Computed values

TlPF6 (R-3m) was studied in DFT (r2SCAN), where its E_f equals -2.7 eV/atom.
Within r²SCAN+U, rhombohedral LiMnVO5 (No. 155) is found to have an E_f of -2.1 eV/atom.
Within DFT (PBE), cubic Cs2LiGdI6 (No. 225) is found to have a theoretical density of 4.42 g/cm^3, an energy relative to competing phases of 13 meV per atom and a cohesive energy (E_coh) of 2.93 eV/atom.
Within DFT (r2SCAN), Mn2CoSn3 (Cmmm) is found to have a volume of 19 Å³/atom.
Within HSEsol, tetragonal Li2CdSnS4 (No. 82) is found to have a volume of 22 Å³/atom. Measurements on Li2CdSnS4 (Pmn21) find a volume of 22.48 Å³/atom (296 K, diffraction).
Within DFT (r2SCAN), rhombohedral Co6Ni (No. 148) is found to have a theoretical density of 9.11 g/cm^3, an energy relative to competing phases of 26 meV per atom, a cohesive energy (E_coh) of 4.70 eV/atom and a N(EF) of 0.89 per eV per atom.
monoclinic CoFeF6 (No. 14) was studied in DFT (PBE), where its computed Eg^dir equals 0.30 eV.
orthorhombic Ca2Ge2Bi (No. 71) (ISPIN = 1) was studied in DFT (r2SCAN), where its theoretical density equals 5.53 g/cm^3, its cohesive energy (E_coh) equals 3.42 eV/atom and its N(EF) equals 0.43 per eV per atom.